First-principles data

DFT-LDA gives A15 V3Ge a cell parameter a of 4.659 Å. In experiments on it, a = 4.775 Å (diffraction).

RPBE gives NaBrO3 [P213] an electronic contribution to the dielectric constant of 2.47.

r2SCAN+rVV10 gives Ba2SmInSe5 [Cmc21] a cell parameter a of 4.302 Å, a cell length b of 18.905 Å and a c of 13.325 Å. Experiment gives it a = 4.287, b = 18.805, c = 13.25 Å (153 K, diffraction, on the paper's own axes).

PBE0 predicts that LiSrAlF6 [P-31c] has a modulus of elasticity in shear (isotropic) of 31.7 GPa, an effective isotropic Young modulus Y of 81.5 GPa, a Poisson coefficient ν in the isotropic approximation of 0.285, a C11 of 102 GPa, a C12 of 38.1 GPa and a C13 of 45.6 GPa. In the lab, LiSrAlF6 (P-31c) shows a Young's modulus of 109 GPa (trigonal, 300 K).

PBE+D3 gives CrB-type YSi [Cmcm] a formation energy from the elements of -0.9 eV per atom. Measurements on it find a formation enthalpy of -135 kJ/mol (298 K).

GGA-PBE gives beta-AgI [P63mc, hexagonal] a formation energy from the elements of -0.3 eV per atom. Experiment gives it a formation enthalpy of -61.8 kJ/mol (iodargyrite, 298 K).

vdW-DF3-opt2 predicts that CsCdInTe3 [C2/c, monoclinic] has a cell parameter a of 12.592 Å, a cell length b of 12.594 Å, a c of 24.530 Å and a β angle of 97.41 °.

revPBE+D3 predicts that YAG (Y3Al5O12) [Ia-3d] has a C33 of 314 GPa, a C44 of 107 GPa and a C66 of 107 GPa. In experiments on it, the C44 is 115 GPa (cubic).

r2SCANh predicts that Pb2(VO)3(SeO3)5 [Pnma, orthorhombic] has a formation energy from the elements of -1.5 eV per atom.

DFT-LDA predicts that rock-salt NaBr has a modulus of elasticity in shear (isotropic) of 14.3 GPa, an effective isotropic Young modulus Y of 36.3 GPa, a Poisson coefficient ν in the isotropic approximation of 0.273, a C11 of 57.6 GPa, a C12 of 11.1 GPa and a C13 of 11.1 GPa. Experiment gives it a shear modulus of 11.6 GPa, a Young's modulus of 30 GPa (polycrystal, 298 K), a Poisson's ratio of 0.254 (rock salt, 300 K, Hill average of single-crystal elastic constants, ultrasonic pulse), a C11 of 38.7 GPa (rock-salt, single crystal, 293 K) and a C12 of 9.7 GPa (rock-salt, single crystal, 293 K).

HSE gives HgF [I4/mmm, tetragonal] a V/N of 20 Å³/atom. When HgF (I4/mmm) is measured, the volume is 18.25 Å³/atom (diffraction).

DFT-LDA gives CeS [Fm-3m, cubic] a spin contribution to the Ce magnetic moment of 0.00 μ_B. In the lab, it shows an ordered moment of 0.57 μB (cubic, for Ce, 4.2 K).

GGA-PBE predicts that Cd4As2Br3 [Pa-3, cubic] has a theoretical E_gap of 1.0 eV.

r2SCAN+D3 gives clinopyroxene LiCrGe2O6 [P21/c, monoclinic] a V/N of 11 Å³/atom. Experimentally, LiCrGe2O6 (P21/c) has a volume of 10.79 Å³/atom (295 K, diffraction).

rev-vdW-DF2 predicts that Magnéli phase W10O29 has a net magnetization of 0.0 μB per atom.

vdW-DF-cx predicts that kieserite-type FeSO4·H2O (remark: in its own antiferromagnetic order) has a net magnetization of 0.0 μB per atom.

GGA-PBEsol predicts that monoclinic Ga2S3 [Cc] has a theoretical E_gap of 1.8 eV. Experiment gives Ga2S3 (Cc) a band gap of 3.2 eV.

vdW-DF3-opt2 gives PtSe2 [P-3m1, trigonal] a theoretical E_gap of 0.0 eV. Experimentally, PtSe2 (1T, P-3m1) has a band gap of 0.62 eV (film, bilayer, scanning tunneling spectroscopy).

revTPSS, Reuss's bound, as under hydrostatic pressure gives TmPO4 [I41/amd, tetragonal] a K_0 of 146 GPa. As measured, it has a bulk modulus of 135 GPa (zircon, high-pressure powder XRD).

HSEsol gives Sm2Ti2O5S2 [I4/mmm, tetragonal] a formation energy from the elements of -3.2 eV per atom.

PBE0 predicts that scheelite-type PbMoO4 (remark: without LO-TO splitting) has an ω_max(Γ) of 921 cm^-1. Experimentally, it has a highest zone-centre phonon of 866 cm⁻¹ (powder, Raman).

vdW-DF3-opt2 predicts that C15 TaV2 has a cell parameter a of 7.078 Å. Measurements on it find a = 7.16 Å (diffraction).

HSE predicts that Mn3O4 [I41/amd, tetragonal] has a cell parameter a of 5.745 Å and a c of 9.525 Å. When it is measured, a = 5.762, c = 9.47 Å (hausmannite).

B3LYP predicts that NiNb2O6 [Pbcn] (on the r2SCAN+U structure) has a theoretical E_gap of 4.2 eV. When it is measured, the band gap is 2.2 eV (columbite-type orthorhombic).